Simulation summary

Crystal  Space group  Theory  Shear modulus G [GPa]  Elastic modulus (E) [GPa]  Lateral contraction ratio ν  Mass per unit volume [g/cm^3]  K [GPa]  Elastic anisotropy (universal index)  measured
cubic barium lanthanum vanadium oxide Ba2LaVO6  Fm-3m, No. 225  r2SCAN meta-GGA  51.3  137  0.33  6.11  138  1.2  -
rhombohedral intermetallic Ba6Sr  R-3m, No. 166  r2SCAN meta-GGA  6.5  15.7  0.21  3.35  8.9  1.6  -
orthorhombic niobium chromium boride NbCrB  Pnma, No. 62  r2SCAN meta-GGA  179  441  0.23  7.53  273  0.21  -
La2RhSn8  P4/mmm  r2SCAN meta-GGA  34.6  88.9  0.28  7.78  68.4  0.05  -
orthorhombic intermetallic ZrTaW  Imma, No. 74  r2SCAN meta-GGA  59.9  163  0.36  13.1  188  0.15  -
tetragonal ordered LaMg0.5Zn0.5  P4/mmm, No. 123  r2SCAN meta-GGA  22.5  56.8  0.26  5.31  40.0  2.3  -
wurtzite BeSe  P63mc  r2SCAN meta-GGA  56.2  136  0.21  4.24  79.4  0.16  BeSe (sphalerite, F-43m): density 4.315 g/cm³; BeSe (zinc blende (B3), F-43m): bulk modulus 92.2 GPa (powder, 300 K)
Sr7Au5  C2/m  r2SCAN meta-GGA  12.4  32.7  0.32  6.32  30.1  0.36  -
tetragonal intermetallic CrRh2Cu  P4/mmm, No. 123  r2SCAN meta-GGA  88.9  233  0.31  10.2  202  1.2  -
Sc4GeAsS2  P2/m  r2SCAN meta-GGA  62.9  153  0.22  4.20  91.4  0.29  -
orthorhombic intermetallic La2Pt9Al  Cmmm, No. 65  r2SCAN meta-GGA  68.2  182  0.33  15.4  183  0.26  -
triclinic C18H24Au2Cl2N8P2  P-1, No. 2  r2SCAN+rVV10  3.3  9.1  0.38  2.40  12.0  3.5  -